Calculated properties

We ran evGW0@r²SCAN on ZnGa2S4 (zinc thiogallate) (Fd-3m, cubic) and found that its calculated smallest direct gap is 2.784 eV.
When C4 Ta5 Zr1 (P3m1, trigonal) is calculated with LDA, the volume is 13.2 Å³/atom.
When Li2SnF6 (lithium hexafluorostannate) (P321, trigonal) ((10-10) biaxial strain, ε_∥ = +2%, ε_⊥ = 0) is calculated with r2SCAN, the calculated band gap is 6.40 eV.
When Ca4ZnTe5 (R-3m) is calculated with PET-MAD-S 1.6 (machine-learned potential), the shear modulus (Hill average) is 7.43 GPa, the Young's modulus (Hill average) is 21.06 GPa, the elastic constant C11 is 53.20 GPa, the elastic constant C12 is 43.28 GPa, the elastic constant C13 is 29.18 GPa and the elastic constant C33 is 72.35 GPa.
When In1 Te4 Zr2 (P2/m, monoclinic) is calculated with HSE06, the density of states within about 0.2 eV of the Fermi level is 0.338 states/eV per atom, the shear modulus (Hill average) is 17.53 GPa, the Young's modulus (Hill average) is 43.02 GPa, the Poisson's ratio (Hill average) is 0.227, the longitudinal speed of sound in a polycrystal is 2.964 km/s and the transverse speed of sound in a polycrystal is 1.761 km/s.
When Rh1 Ru1 Ti6 (I4/mmm, tetragonal) is calculated with PBEsol, the formation energy is -0.40 eV/atom.
When Br5 Cl1 Hf1 K2 (I4mm, tetragonal) is calculated with r2SCAN (remark: doubtful), the mean electron effective mass is 1.31 m_e.
When Ag5 Cu3 (P2/m, monoclinic) ((001) in-plane biaxial strain of -0.8%) is calculated with r2SCAN, the density of states within about 0.2 eV of the Fermi level is 0.289 states/eV per atom, the energy relative to the unstrained cell is 1.041 meV/atom and the mean in-plane stress, positive in tension is -1.197 GPa.
When ZrSn5N8 (R-3m) is calculated with AM05, the mean electron effective mass is 0.13 m_e.
We ran MS-PBEl on Be3 Cd1 S4 (P-43m, cubic) and found that its volume is 17.2 Å³/atom.
When C2 K1 O6 Sc1 (R-3, rhombohedral) is calculated with r2SCAN, the density is 2.644 g/cm³, the mean distance to the nearest neighbour is 1.516 Å, the lattice constant a is 5.052 Å, the lattice constant c is 17.39 Å and the mean distance from the Sc site to its 6 nearest neighbours is 2.097 Å.
When Al6 N5 Sb1 (R3, rhombohedral) is calculated with vdW-DF2, the formation energy is -0.98 eV/atom.
When Hf1 Pb4 S12 Zr3 (Pm, monoclinic) is calculated with v2-sregTM, the hole mass (harmonic mean over directions) is 0.809 m_e.
We ran PBEsol on Hg3 Mg3 Se5 Te1 (P3m1, trigonal) and found that its density is 5.802 g/cm³, its mean distance to the nearest neighbour is 2.624 Å, its lattice constant a is 4.335 Å, its lattice constant c is 21.05 Å and its mean distance from the Mg site to its 4 nearest neighbours is 2.617 Å.
When SrAlGeH (P3m1) (+2% biaxial strain in the (10-10) plane) is calculated with LDA, the hole mass (harmonic mean over directions) is 0.758 m_e, the energy relative to the unstrained cell is 4.611 meV/atom and the mean in-plane stress, positive in tension is 2.078 GPa.
We ran PET-OMAD-S (machine-learned potential) on Hg1 Se1 Te1 Zn1 (Pmn21, orthorhombic) (uniaxial strain ∥ [100]: +1%) and found that its volume is 28.0 Å³/atom.
We ran PET-OMat-S (machine-learned potential) on Al1 As3 In3 N1 (P3m1, trigonal) ((0001) in-plane biaxial strain of +2.4%) and found that its volume is 25.3 Å³/atom.
When Ga4Al3Sb4As3 (R3m) is calculated with PBEsol, the volume is 26.2 Å³/atom.
When Mg1 Pb4 Se1 Te4 (I4/mmm, tetragonal) is calculated with B3LYP, the calculated band gap is 1.85 eV.
When hexagonal titanium diboride (+2.25% [1-100]/[11-20] shear strain) is calculated with SevenNet-0 (machine-learned potential), the energy relative to the unstrained cell is 1.750 meV/atom and the shear stress is 2.903 GPa.
In experiments on Bi1 Zr1 (Cmcm), the volume is 24.80 Å³/atom (293 K, diffraction). When Bi1 Zr1 (P213, cubic) is calculated with HSE12, the volume is 24.0 Å³/atom.
In the lab, NiCl2 (R-3m) shows a band gap of 4.7 eV (single crystal, 100 K, photoconductivity). When NiCl2 (nickel(II) chloride) (P21/c, monoclinic) is calculated with MN15, the calculated band gap is 4.70 eV.
When Al1 Ga2 O6 Sc1 (C2/m, monoclinic) is calculated with HSE06, the volume is 10.1 Å³/atom.
We ran PBEsol on ordered Ga0.5Al0.5Se (I4/mcm, tetragonal) ((001) in-plane biaxial strain of +1.5%) and found that its volume is 22.9 Å³/atom.